Calculated properties

Formula	Symmetry	System	expt.	Theory	Result
hexagonal niobium tungsten selenide NbWSe4	P-6m2	antimony-on-tungsten substitution, substituted fraction x = 1/4	-	PBE+D3(BJ)	substitution energy 3.59 eV
tetragonal hafnium germanide Hf3Ge2	P4/mbm	(100) surface, d_slab = 3.6 Å	-	MACE-MPA-0 (machine-learned potential)	E_surf 2.04 J/m^2
orthorhombic ordered Ga0.5Al0.5Sb0.25P0.25As0.5	Fmm2	-	-	hybrid DFT (HSE06)	calculated largest energy gap near the Fermi level 1.543 eV; calculated E_gap (HOMO-LUMO) 1.543 eV
InTaS2Se2	P21/c	(001) surface, 12.7 Å film	-	DFT (PBE)	electron affinity 5.53 eV
trigonal ordered In0.25Ga0.75P	P3m1	(11-20) surface, d_slab = 9.9 Å	-	DFT (PBE)	valence band maximum below the vacuum level 5.37 eV
orthorhombic PtSi	-	-	a = 5.577 Å (diffraction, on the paper's own axes), density 12.4 g/cm³ (MnP type)	DFT (PBE)	length of lattice vector a 5.649 Å; lattice parameter b 3.626 Å; c 5.989 Å; ρ_calc 12.09 g/cm^3; mean nearest-neighbour (NN) spacing 2.436 Å; shortest interatomic contact 2.436 Å
skippenite (Bi2Se2Te)	-	sheet, 3L	-	LAK	electron affinity 4.56 eV
orthorhombic Mn-Co compound Mn2Co	Fmmm	(001) surface, d_slab = 18.0 Å	-	MACE-MPA-0 (machine-learned potential)	E_surf 2.93 J/m^2
rhombohedral Ni-Al compound NiAl6	R-3m	(11-20) surface, d_slab = 4.2 Å	-	DFT (r2SCAN)	work function 4.36 eV
tetragonal TlInClBr	P4mm	-	-	DFT-LDA	V/N 26.9 Å^3/atom
monoclinic ordered Be2Zn3Se1.5S0.5Te3	Pm	-	-	revPBE	conduction-band effective mass 0.15 m0
hexagonal niobium zirconium nitride NbZrN2	P-6m2	oxygen-on-nitrogen substitution, substituted fraction x = 1/18	-	DFT (PBEsol)	length of lattice vector a 3.040 Å; c 5.529 Å; mean dopant-site bond length (CN = 6) 2.268 Å; volume change per atom 0.141 %